Calculated properties

a learned potential, on a structure that the potential relaxed and DFT didn't predicts that La₂TiO₅ (space group P2₁/m) has a volume by a learned potential, on a structure that it relaxed and DFT didn't of 15.24 Å³ per atom, a formation energy by a learned potential, on a structure that it relaxed and DFT didn't of -3.664 eV per atom and an energy above rivals by a learned potential, on a structure that it relaxed and DFT didn't of 36 meV per atom. In experiments on La2TiO5 (Pnma), the volume is 15.47 Å³/atom (diffraction). r2SCAN predicts that Sm₂MoSiO₈ (space group I4̄m2) has a density of 5.46 g/cm³ and an energy above competing phases of 37 meV/atom. r2SCAN gives Ba₂ZnF₆ (space group I4/mmm) a calculated least direct gap of 6.77 eV. r2SCAN predicts that CoPt2Cu (space group P4/mmm) has a largest atomic moment of 2.22 μB, a magnetisation of 0.00 T, a size of the spin polarisation at Fermi level of 0.0 % and a lead of parallel spins over the best other order of -24.2 meV per magnetic atom. r2SCAN predicts that SrAgO2 (space group P4/mmm) has a volume of 15 Å³/atom. r2SCAN gives Sc₂MgH₆ (space group P3̄m1) a volume of 9 Å³/atom. PBE gives WOsB₄ (space group P6̄m2) a density of 12.38 g/cm³, an energy above competing phases of 1 meV/atom, a cohesive energy of 7.26 eV/atom and a states at Fermi level of 0.30 per eV per atom. r2SCAN predicts that Co₃Ni₂Rh (space group P6̄2m) has a formation energy of 0.0 eV/atom. r2SCAN predicts that ThU₂CO₄ (space group R3̄m) has a formation energy of -2.9 eV/atom. HSE06 gives Ir₂SiS₃ (space group P2₁) a calculated band gap of 0.2 eV. r2SCAN predicts that Fe2S3 (space group Imm2) has a largest altermagnetic splitting of 0.31 eV, a mean altermagnetic splitting of 0.069 eV and a lead of the best altermagnetic order over the best other of 1.3 meV per magnetic atom. r²SCAN+rVV10 gives CsAgBrCl₂ (space group I4/mmm) a formation energy of -1.3 eV/atom. PBE0 predicts that ZnP₂O₆ (space group C2/c) has a formation energy of -2.1 eV/atom. In the lab, ZnP2O6 (phase not stated) shows a formation enthalpy of -497.9 kcal/mol (single crystal, 298.15 K). r2SCAN predicts that NpCoB₄ (space group Pbam) has a density of 9.77 g/cm³, an energy above competing phases of -18 meV/atom, a cohesive energy of 6.17 eV/atom and a states at Fermi level of 0.43 per eV per atom. r2SCAN predicts that CePt₂B (space group P6₂22) has a calculated band gap of 0.0 eV. r²SCAN+rVV10 predicts that TlInCl2 (space group Pnma) has a calculated band gap of 1.8 eV. r²SCAN+rVV10 predicts that cubic perovskite TlCdCl₃ has a shear modulus of 16 GPa and a Young's modulus of 43 GPa. r2SCAN gives NaLuMnSc₂F₁₂ (space group P1) a volume of 11 Å³/atom. r²SCAN+rVV10 with independent particles and HSE06's gap, where absorption reaches 1 per μm predicts that Sr₂MgP₂ (space group P2₁/c) (gap: HSE06, wavelength: 589, thickness: 500) has a photon energy at which absorption reaches 1 per μm of 2.52 eV. r2SCAN gives LuPt₂Sn (space group P6₃/mmc) a bulk modulus of 150 GPa. PBE gives CsLaTe₂ (space group R3̄m) a density of 4.96 g/cm³, an energy above competing phases of -86 meV/atom and a cohesive energy of 3.95 eV/atom. HSE06 predicts that tetragonal CsAuBr3 perovskite (space group I4/mmm) has a calculated least direct gap of 1.08 eV. Experimentally, it has an optical gap of 1.6 eV (distorted perovskite, optical reflectivity). PBE gives Ta3Co7B2 (space group R-3m) a volume of 11 Å³/atom. HSE06 gives CdNb2O6 (space group C2/m) a calculated least direct gap of 4.82 eV.